Computed values

When CuInSiSe₄ in I4̄ is calculated with DD-RSH-CAM, the calculated lowest direct bandgap is 2.578 eV.
We ran rVV10 on W2Mo2S7Se in P3m1 (+1.5% biaxial strain in the (0001) plane, other dimensions held) and found that its calculated lowest direct bandgap is 1.023 eV.
We ran HSE06+D3(BJ) on Bi₃AsS₂Se₄ in Cm and found that its calculated lowest direct bandgap is 0.577 eV and its harmonic average of the effective mass of holes over crystal directions is 0.287 m_0.
We ran LAK on Cu2CdGeSSe3 in Cm (at 2 GPa) and found that its calculated lowest direct bandgap is 0.697 eV.
When rock-salt CaO in Fm-3m (+3% uniaxial strain along [110], other dimensions held) is calculated with HSE06, the calculated lowest direct bandgap is 5.598 eV. Measurements on unstrained CaO (Fm-3m) find a smallest direct gap of 7.08 eV (assigned to Γ though others put the least direct gap at X, at an unstated temperature).
We ran HISS on Hg4ZnS4Se in R3m and found that its calculated lowest direct bandgap is 1.088 eV.
We ran MGGAC on Cs₂NaRhI₄Br₂ in C2/m (on the lattice of Rb2NaRhI4Br2) and found that its calculated lowest direct bandgap is 2.147 eV.
When RbPbTlBr6 in P312 (+1.5% biaxial strain in the (11-20) plane) is calculated with DD-r2SCANH, the calculated lowest direct bandgap is 3.598 eV.
When In4Se5S in Cm is calculated with r2SCANh, the calculated lowest direct bandgap is 1.528 eV.
We ran HSE06 on Ca2NBr in R-3m and found that its calculated lowest direct bandgap is 3.558 eV.
We ran RS-DDH on Sc3InAlN5 in I4mm and found that its calculated lowest direct bandgap is 1.314 eV.
We ran r2SCAN+rVV10 on Sr₃PbSe₄ in P4/mmm (+1% biaxial strain in the (001) plane) and found that its calculated lowest direct bandgap is 1.629 eV.
When Cd3ZnSe4 in R3m (on the lattice of Cd3ZnS4) is calculated with PBE0+SOC, the calculated lowest direct bandgap is 2.369 eV.
We ran PBEsol on Ba₅P₄ in Cmce (+1.5% biaxial strain in the (001) plane) and found that its calculated lowest direct bandgap is 1.014 eV.
We ran HISS on BeHg₃S₄ in I4̄2m (-0.5% biaxial strain in the (001) plane) and found that its calculated lowest direct bandgap is 1.863 eV, its E(ε) − E(0) is 0.272 meV per atom and its mean in-plane stress (negative in compression) is -0.397 GPa.
When LuInSb₂O₈ in Cm is calculated with LC-ωPBE, the calculated lowest direct bandgap is 9.327 eV.
We ran r²SCAN on LaPdP in F4̄3m and found that its calculated lowest direct bandgap is 1.308 eV.
When Pb₄SeTe₃ in P4/mmm is calculated with LC-ωPBE, the calculated lowest direct bandgap is 4.671 eV.
We ran HSE06 on MgAgGaTe3 in Cm and found that its calculated lowest direct bandgap is 1.055 eV.
When Cu₃In₂ScO₆ in C2/m is calculated with r2SCAN+rVV10, the calculated lowest direct bandgap is 1.375 eV.
When cubic perovskite strontium metasilicate (at 10 GPa) is calculated with rSCAN, the calculated lowest direct bandgap is 4.958 eV.
When Li2CdBr4 in P-42m is calculated with LDA, the calculated lowest direct bandgap is 2.900 eV.
We ran r²SCAN on AgNO₃ (silver nitrate) in R3̄c and found that its calculated lowest direct bandgap is 1.948 eV.
We ran HSE06 on AsNO in P3₂ and found that its calculated lowest direct bandgap is 4.129 eV.
We ran HSE06+D3(BJ) on MgTe in R-3m (-3% uniaxial strain along [11-20], other dimensions held) and found that its calculated lowest direct bandgap is 3.116 eV. When unstrained MgTe (F-43m) is measured, the band gap is 3.5 eV (quoted in the Experimental column of Table 1).
We ran HSE06 on Ba₃Lu₄O₉ in R3 (+1.5% shear strain between [1-100] and [0001]) and found that its calculated lowest direct bandgap is 4.999 eV. In experiments on unstrained Ba3Lu4O9 (R3), the band gap is 5.64 eV (powder, diffuse reflectance).
We ran mBJ on Sc₃AlN₄ in Cmmm (-1.5% biaxial strain in the (001) plane) and found that its calculated lowest direct bandgap is 1.155 eV.
When Li2BaS2 in P-3m1 is calculated with r2SCAN+D3(BJ), the calculated lowest direct bandgap is 3.399 eV.
We ran PBEsol on GaAl2P3 in I-4m2 (-2% biaxial strain in the (001) plane) and found that its calculated lowest direct bandgap is 1.814 eV.
When KTlGeCl5Br in Imm2 (on the lattice of RbTlGeCl5Br) is calculated with HSE06, the calculated lowest direct bandgap is 2.860 eV.
We ran vdW-DF3-opt2 on beta-Si3N4 in P63/m (+2.25% shear strain between [0001] and [11-20]) and found that its calculated lowest direct bandgap is 4.489 eV. In the lab, unstrained Si3N4 (Fd-3m) shows a band gap of 5.05 eV.
We ran r²SCAN on Hg₂Cd₂Se₂TeS in P1 and found that its calculated lowest direct bandgap is 0.264 eV.